| Compound | Space group | Case | measured | Theory | Remark | Theoretical band gap [eV] |
|---|---|---|---|---|---|---|
| PbCd4Se5 | Imm2 | - | - | DFT (PBEsol) | - | 1.23 |
| Mg2GaBiO6 | R3 | -4.5% biaxial strain in the (10-10) plane | - | mBEEF | - | 1.91 |
| LaRhGe3 | I4mm | - | band gap 0 eV (a metal, no gap) | DFT (PBEsol) | - | 0.00 |
| Ag2TlGaSSe3 | P1 | - | - | r2SCAN-L | - | 0.15 |
| gallium(III) chloride | P-1 | at 3 GPa | - | DD-r2SCANH+SOC | - | 6.66 |
| Hg2Ge2P3Sb | C2 | - | - | SCAN | - | 0.00 |
| Sr3BN3 | P4/mmm | on the lattice of Ca3BN3 | - | WC | - | 0.30 |
| aluminium diboride | P6/mmm | +2.4% uniaxial strain along [11-20] | - | HSE06 hybrid DFT | - | 0.00 |
| Sn6STe5 | C2/m | - | - | optB88-vdW | - | 0.21 |
| Sc2GaAlN4 | P4mm | - | - | HISS | - | 1.98 |
| PbSnS2 | R-3m | +1.5% biaxial strain in the (0001) plane, other dimensions held | unstrained PbSnS2 (Pnma): optical gap 1.05 eV | MS1 | doubtful: the gap is so narrow that the bands may be crossed or inverted | 0.11 |
| WNi4 | I4/m | -2% uniaxial strain along [100] | - | optB88-vdW | - | 0.00 |